First-principles data

Formula  Space group  System  Functional  Remark  Result  experiment
InLi2Sb  P4/mmm, no. 123  biaxial ε_∥ = +1.6%, (001) plane  DFT (LDA)  doubtful  avg. Fermi velocity v_F 9.505 10⁵ m/s  -
AgAu  P-6m2, no. 187  -  vdW-DF  doubtful  avg. Fermi velocity v_F 13.40 10⁵ m/s; ΔE relative to the CuPt-type structure 0.520 meV/atom  -
BaO2Zr  R3m, no. 160  uniaxially strained by -2% along [0001]  rev-vdW-DF2  -  avg. Fermi velocity v_F 1.992 10⁵ m/s; E_strain 2.440 meV/atom; uniaxial stress (tension positive) -1.740 GPa  -
LiPt  Pm-3m, no. 221  -  WC  doubtful  avg. Fermi velocity v_F 9.491 10⁵ m/s  -
zirconium disulfide  Fm-3m, no. 225  -  LDA (VWN)  -  avg. Fermi velocity v_F 3.471 10⁵ m/s  -
SbBN2  P-6m2  on the lattice of AlBN2  PW91  doubtful  avg. Fermi velocity v_F 4.374 10⁵ m/s  -
MnNiP2  P-3m1  -  DFT-PBEsol  doubtful  avg. Fermi velocity v_F 4.050 10⁵ m/s  -
N2NbTi  P4/mmm, no. 123  -  DFT (LDA)  doubtful  avg. Fermi velocity v_F 7.443 10⁵ m/s  -
AuTh  Cmcm, no. 63  biaxial ε_∥ = +3%, (001) plane  DFT-PBEsol  doubtful  avg. Fermi velocity v_F 3.472 10⁵ m/s  -
L11 CuNi  R-3m, no. 166  uniaxially strained by -1.6% along [1-100]  WC  -  avg. Fermi velocity v_F 3.678 10⁵ m/s  -
Bi2CaSn  P4/mmm, no. 123  -  DFT-PBEsol  doubtful  avg. Fermi velocity v_F 7.887 10⁵ m/s  -
CuSb2Si  P4/mmm, no. 123  -  DFT-PBEsol  doubtful  avg. Fermi velocity v_F 10.03 10⁵ m/s  -
delta-hafnium nitride  -  -  WC  doubtful  avg. Fermi velocity v_F 11.09 10⁵ m/s  -
Mo3W  Cmmm, no. 65  uniaxially strained by -3% along [010]  DFT-r2SCAN  doubtful  avg. Fermi velocity v_F 7.572 10⁵ m/s; E_strain 14.01 meV/atom  -
Eu2SeTe  P4/mmm  -  DFT-PBEsol  -  avg. Fermi velocity v_F 1.418 10⁵ m/s; highest spin moment of any atom 6.590 μ_B  -
PdPt3  Pm-3m  +1.2% shear strain between [110] and [001]  DFT-r2SCAN  doubtful  avg. Fermi velocity v_F 2.895 10⁵ m/s  -
Mn2SSe  P3m1, no. 156  -  DFT-PBEsol  not the ground state  avg. Fermi velocity v_F 1.775 10⁵ m/s; highest spin moment of any atom 4.211 μ_B  -
L12 Pd3Pt  Pm-3m, no. 221  -  rev-vdW-DF2  doubtful  avg. Fermi velocity v_F 2.540 10⁵ m/s  -
Mg2PdZn  P4/mmm, no. 123  uniaxially strained by +1% along [001]  DFT (LDA)  doubtful  avg. Fermi velocity v_F 9.452 10⁵ m/s  -
AgAu3  Pm-3m  on the lattice of CuAu3  DFT-r2SCAN  -  avg. Fermi velocity v_F 10.78 10⁵ m/s  -
auricupride (AuCu3)  -  -  DFT-PBEsol  doubtful  avg. Fermi velocity v_F 8.412 10⁵ m/s  -
PdTeSe  P3m1  +3% biaxial strain in the (0001) plane, other dimensions held  DFT-PBE  doubtful  avg. Fermi velocity v_F 5.719 10⁵ m/s  -
AlCd  R-3m, no. 166  -  RPBE  doubtful  avg. Fermi velocity v_F 14.19 10⁵ m/s  -
AlBi2Ga  P-4m2, no. 115  -  TPSS  doubtful  avg. Fermi velocity v_F 6.195 10⁵ m/s  -
manganese telluride  P63/mmc, no. 194  biaxial ε_∥ = +1.2%, (0001) plane  TPSS  -  avg. Fermi velocity v_F 3.251 10⁵ m/s; highest spin moment of any atom 3.890 μ_B  MnTe (P63/mmc): ordered moment 4.62 μB (for Mn, at 2 K, by neutron diffraction, on a single crystal)
Au2CuSn  P3m1, no. 156  -  DFT-PBEsol  doubtful  avg. Fermi velocity v_F 8.541 10⁵ m/s  -
MoSb  P63/mmc, no. 194  -  RPBE  doubtful  avg. Fermi velocity v_F 3.497 10⁵ m/s  -
L12 Au3Cu  -  -  PBEsol+D3(BJ)  -  avg. Fermi velocity v_F 9.049 10⁵ m/s  -
aluminum  Fm-3m, no. 225  -  RPBE  doubtful  avg. Fermi velocity v_F 14.34 10⁵ m/s  -
Au  Im-3m  -  SCAN  -  avg. Fermi velocity v_F 14.53 10⁵ m/s  -
GaGeLa  P-6m2, no. 187  -  DFT-PBEsol  -  avg. Fermi velocity v_F 4.485 10⁵ m/s  -
B2 TaRu  Pm-3m  -  DFT-PBE  doubtful  avg. Fermi velocity v_F 3.018 10⁵ m/s  -